Calculated properties

We ran HSE on Bi2O2Te (I4/mmm, no. 139) and found that its volume is 20.0 Å³ per atom. When Ag5Si (Amm2, no. 38) is calculated with r²SCAN, the volume is 16.9 Å³ per atom. We ran r²SCAN on Pb3Ge12Si (R3m, no. 160) and found that its volume is 25.9 Å³ per atom. We ran r²SCAN on LaGe2BiO6 (R-3m) and found that its volume is 18.6 Å³ per atom. We ran r²SCAN+D3(BJ) on HfSn2Se6 (R-3, no. 148) (+2% biaxial strain in the (0001) plane) and found that its volume is 26.9 Å³ per atom. When Pt2PdFe9 (P4/mmm, no. 123) is calculated with GGA-PBEsol, the volume is 12.4 Å³ per atom. When PuGe2 (I41/amd) is measured, the volume is 19.36 Å³/atom (diffraction). We ran r²SCAN on PuGe2 (P6/mmm, no. 191) (remark: not the ground state; doubtful: the cell isn't fully relaxed) and found that its volume is 21.2 Å³ per atom. Measurements on unstrained MgGeO3 (R-3) find a volume of 9.67 Å³/atom (diffraction). We ran optPBE-vdW on ilmenite-type MgGeO3 (R-3, no. 148) (-1.5% uniaxial strain along [1-100]) and found that its volume is 10.0 Å³ per atom. When Li3CuCl4 (R3m, no. 160) is calculated with GGA-PBEsol, the volume is 19.6 Å³ per atom. When GaAlAs2 (P3m1) is calculated with GGA-PBEsol, the volume is 22.8 Å³ per atom. We ran GGA-PBEsol on IrCuAl2 (Cmme, no. 67) and found that its volume is 13.2 Å³ per atom. We ran LDA on Mg6Si2NF (Fm-3m, no. 225) and found that its volume is 15.0 Å³ per atom. We ran PET-OMat-S (machine-learned potential) on Al2NAs (R-3m, no. 166) and found that its volume is 16.1 Å³ per atom. We ran LAK on HfPdAs (P-62m, no. 189) and found that its volume is 17.5 Å³ per atom. We ran GGA-PBEsol on LaTiNO2 (I2_12_12_1, no. 24) and found that its volume is 12.1 Å³ per atom. Experiment gives unstrained ZrSiO4 (I41/a) a volume of 10.09 Å³/atom (diffraction). When reidite (ZrSiO4) (I4_1/a, no. 88) (+0.75% biaxial strain in the (110) plane) is calculated with GGA-PBEsol, the volume is 9.9 Å³ per atom. We ran EAM (force field) on Ti3Mo5 (P4/mmm, no. 123) (+2.4% biaxial strain in the (110) plane) and found that its volume is 16.6 Å³ per atom. Experiment gives VB (Cmcm) a volume of 9.43 Å³/atom (diffraction). When CrB-type VB is calculated with GGA-PBEsol, the volume is 8.9 Å³ per atom. When Ni3In2Se2 (R-3m) (+1% uniaxial strain along [1-100]) is calculated with TPSS, the volume is 17.0 Å³ per atom. When Ag8Ge (I4/mmm, no. 139) is calculated with r²SCAN, the volume is 17.3 Å³ per atom. We ran GFN1-xTB (tight binding) on Ge6O (P-31m, no. 162) (remark: doubtful) and found that its volume is 18.3 Å³ per atom. Experiment gives CB4Cl6O (R3m) a volume of 22.69 Å³/atom (292 K, diffraction). When CB4Cl6O (R3m, no. 160) is calculated with r²SCAN+D3(BJ), the volume is 21.3 Å³ per atom. When WMoSSe3 (P2_1/m, no. 11) is calculated with rev-vdW-DF2, the volume is 20.0 Å³ per atom. We ran GGA-PBEsol on KTlGe2H6 (Pm, no. 6) and found that its volume is 15.9 Å³ per atom. We ran r²SCAN on PtCo3 (Imm2, no. 44) and found that its volume is 12.1 Å³ per atom. We ran PBEsol+D3(BJ) on Mg2GaBiO6 (R3, no. 146) and found that its volume is 11.1 Å³ per atom. We ran MACE-MPA-0 (machine-learned potential) on InCuO (R-3m, no. 166) (remark: doubtful: it relaxed to a cell whose proportions differ from the given one's by over 8%) and found that its volume is 18.4 Å³ per atom. As measured, unstrained HfO2 (P21/c) has a volume of 11.53 Å³/atom (diffraction). We ran BEEF-vdW on OII-HfO2 (+2% uniaxial strain along [010]) and found that its volume is 10.2 Å³ per atom. When TaNb2VN4 (Pmm2, no. 25) (at 6 GPa) is calculated with LAK, the volume is 10.4 Å³ per atom. When Ba3Sr3Pb2SbGe3 (C2, no. 5) is calculated with HSE12s+SOC, the volume is 34.8 Å³ per atom. When TaPd6Al (P4/mmm, no. 123) (-1% uniaxial strain along [001]) is calculated with r²SCAN, the volume is 14.9 Å³ per atom. When Hf2TiSiO8 (P2/m, no. 10) (at 9 GPa) is calculated with MS-B86bl, the volume is 10.6 Å³ per atom.